Simulation summary

At the DFT-r2SCAN level, In4NiLa in Cmcm shows a cell volume per atom of 23 Å³ per atom. Experimentally, it has a volume of 22.78 Å³/atom (diffraction).
According to r²SCAN+rVV10, GaLiCl4 in I-4 has a cell volume per atom of 25 Å³ per atom.
According to r²SCAN+rVV10, SnHfO3 in R-3 has a cell volume per atom of 17 Å³ per atom.
According to r²SCAN+rVV10, Hg3O in P-1 has a cell volume per atom of 20 Å³ per atom.
At the DFT-r2SCAN level, PbTh2N2 in I4/mmm shows a cell volume per atom of 24 Å³ per atom.
At the r²SCAN+rVV10 level, Ga2S3 in Pmmn shows a cell volume per atom of 22 Å³ per atom. When Ga2S3 (Cc) is measured, the volume is 21.34 Å³/atom (294 K, diffraction).
According to DFT-PBE, Y2AgI2 in P-3m1 has a cell volume per atom of 35 Å³ per atom.
According to r²SCAN+rVV10, SnSb4Te7 in P-3m1 has a cell volume per atom of 33 Å³ per atom.
At the DFT-r2SCAN level, YGeB in I41md shows a cell volume per atom of 16 Å³ per atom.
According to r²SCAN+rVV10, LiSrN in P4/nmm has a cell volume per atom of 14 Å³ per atom.
At the r²SCAN+rVV10 level, GaKSe2 in I4/mcm shows a cell volume per atom of 26 Å³ per atom.
At the DFT-r2SCAN level, SrBr2 in Pca21 shows a cell volume per atom of 34 Å³ per atom. Measurements on SrBr2 (P4/n) find a volume of 32.08 Å³/atom (diffraction).